Calculated properties

At the DFT (r2SCAN) level, ZnS in Pmmn, #59 shows a calculated electronic band gap of 2.63 eV. When ZnS (zincblende, F-43m) is measured, the band gap is 3.85 eV (19 K, measured value quoted from literature).
According to DFT (r2SCAN), HgSnSeTe in P3m1 (on the lattice of HgZnSeTe) has a calculated electronic band gap of 0.00 eV.
According to DFT (r2SCAN), GaAlAsBi in P3m1 (on the lattice of GaAlAsSb) (remark: doubtful: the gap is so narrow that the bands may be crossed or inverted) has a calculated electronic band gap of 0.10 eV.
According to DFT (r2SCAN), SrMnIrAs$_2$ in F222, #22 has a calculated electronic band gap of 0.00 eV.
At the DFT-PBEsol level, rhombohedral Ba2LaO6Ru in #148 ((0001) biaxial strain, ε∥ = +1.5%, ε⊥ = 0) (remark: not the ground state) shows a calculated electronic band gap of 0.17 eV.
According to M06-HF, B$_2$NP in Pmc2$_1$, #26 has a calculated electronic band gap of 6.32 eV.
At the rVV10 level, Na2HgO2 in I4/mmm (-1.5% uniaxial strain along [100], other dimensions held) shows a calculated electronic band gap of 1.59 eV.
At the DFT (r2SCAN) level, SnHgBe$_2$Te$_4$ in P3m1, #156 shows a calculated electronic band gap of 0.00 eV.
According to DFT-PBEsol, Al$_5$C$_3$N in P6$_3$mc, #186 (-1% [11$\bar{2}$0] uniaxial strain) has a calculated electronic band gap of 0.65 eV. In experiments on unstrained Al5C3N (alloy, P63/mmc), the band gap is 2.2 eV.
At the DD-RSH-CAM level, KAuS in Cmcm, #63 shows a calculated electronic band gap of 3.79 eV.
At the HSE06+D3(BJ) level, ordered Sn$_{0.5}$Si$_{0.5}$S$_{0.5}$Se$_{1.5}$ in P3m1, #156 shows a calculated electronic band gap of 1.06 eV.
According to HISS+SOC, Y$_3$Au$_2$Ag in P4/mmm, #123 has a calculated electronic band gap of 0.00 eV.
At the DFT-PBEsol level, Ag6Ga in C2/m shows a calculated electronic band gap of 0.00 eV.
At the B1WC level, FrRb$_2$Ag$_3$As$_2$ in R$\bar{3}$m, #166 shows a calculated electronic band gap of 1.98 eV.
At the DFT-PBEsol level, Ta$_2$Nb$_2$AsN$_3$ in Pmm2, #25 (under biaxial strain of -0.8% in the (001) plane) shows a calculated electronic band gap of 0.00 eV.
At the HSEsol level, B2 FeAl shows a calculated electronic band gap of 0.00 eV. As measured, it has a band gap of 0 eV (metallic, no gap).